NbIr3 (Pm-3m) was studied in r2SCAN meta-GGA, where its volume per atom equals 15 Å3/atom. Experimentally, it has a volume of 14.72 Å³/atom (diffraction).

CsLuS$_{2}$ (R$\bar{3}$m) was studied in GGA-PBE, where its volume per atom equals 28 Å3/atom.